Computed values

r²SCAN gives Li3Fe5O9 in P21 a mean atomic volume of 12 Å3/atom.

r²SCAN predicts that SrP2O4F4 in C2/c has a total magnetic moment per atom of 0.0 μ_B/atom.

r²SCAN predicts that tetragonal Cu$_2$AsO$_4$ in I-42m has a formation energy from the elements of -1.0 eV/atom.

GGA-PBE predicts that hexagonal HfCuGa in P-6m2 has a shear modulus of 77 GPa and a modulus of elasticity of 193 GPa.

r2SCAN+rVV10 gives monoclinic Cs$_2$GeN$_2$ in C2/m (spin polarization neglected) a bulk modulus of 32 GPa.

r2SCAN+rVV10 gives Cs3Rb3Ta2Te10 in P-62m a density of 5.57 g/cm^3, a decomposition energy ΔE$_d$ (compound minus competing phases) of 36 meV per atom, a cohesive energy per atom of 3.45 eV/atom and an electronic density of states at the Fermi level N(E$_F$) of 0.51 per eV per atom.

r²SCAN predicts that monoclinic InSiI$_5$ in P2$_1$/m has a density of 4.18 g/cm^3, a decomposition energy ΔE$_d$ (compound minus competing phases) of 41 meV per atom and a cohesive energy per atom of 2.39 eV/atom.

r²SCAN predicts that monoclinic CaBeSiO$_4$ in P2$_1$/c has a total magnetic moment per atom of 0.0 μ_B/atom.

r²SCAN predicts that rhombohedral Li$_3$Al$_2$ in R-3m has a mean atomic volume of 16 Å3/atom.

r2SCAN+rVV10 predicts that tetragonal LiBF$_4$ in I-42m has a bulk modulus of 34 GPa.

r²SCAN predicts that tetragonal MnCoSn$_4$ in I422 has a total magnetic moment per atom of 0.0 μ_B/atom.

r2SCAN+rVV10 predicts that TlRh2SbO6 in P63/m has a formation energy from the elements of -1.2 eV/atom.

r2SCAN+rVV10 predicts that RbLaS2 in R-3m has a mean atomic volume of 30 Å3/atom. In the lab, RbLaS2 (R-3m) shows a volume of 30.54 Å³/atom (293 K, diffraction).

r²SCAN predicts that cubic SrCuO$_3$ in Pm-3m has a density of 5.88 g/cm^3, a cohesive energy per atom of 4.37 eV/atom and an electronic density of states at the Fermi level N(E$_F$) of 0.51 per eV per atom.

r²SCAN gives cubic MgZr$_3$ in Pm-3m a shear modulus of 42 GPa and a modulus of elasticity of 107 GPa.

r2SCAN+rVV10 predicts that CuNBr in Cmce has a density of 4.32 g/cm^3 and a cohesive energy per atom of 3.70 eV/atom.

GGA-PBE gives hexagonal Rh$_3$Sn$_2$ in P-6m2 a formation energy from the elements of -0.3 eV/atom.

GGA-PBE gives Ir2ErB2 in Fddd, #70 a density of 13.06 g/cm^3, a decomposition energy ΔE$_d$ (compound minus competing phases) of -37 meV per atom and an electronic density of states at the Fermi level N(E$_F$) of 0.44 per eV per atom.

r²SCAN gives monoclinic VMnB$_2$ in Cc a density of 6.07 g/cm^3, a cohesive energy per atom of 5.70 eV/atom and an electronic density of states at the Fermi level N(E$_F$) of 0.379 per eV per atom.

r²SCAN gives Co2Ni3Ga6 in P4/mmm a density of 8.49 g/cm^3, a cohesive energy per atom of 3.97 eV/atom and an electronic density of states at the Fermi level N(E$_F$) of 0.298 per eV per atom.

r2SCAN+rVV10 gives rhombohedral Cs$_2$Ac$_3$SbTe$_4$ in R-3m a total magnetic moment per atom of 0.0 μ_B/atom.

r²SCAN gives rhombohedral TiVH$_4$ in R-3m a mean atomic volume of 7 Å3/atom.

r²SCAN gives V2As in I4/mmm a mean atomic volume of 15 Å3/atom.

r²SCAN predicts that orthorhombic AgAu(CN)$_2$ in Immm has a density of 5.77 g/cm^3, a decomposition energy ΔE$_d$ (compound minus competing phases) of 402 meV per atom and a cohesive energy per atom of 4.81 eV/atom.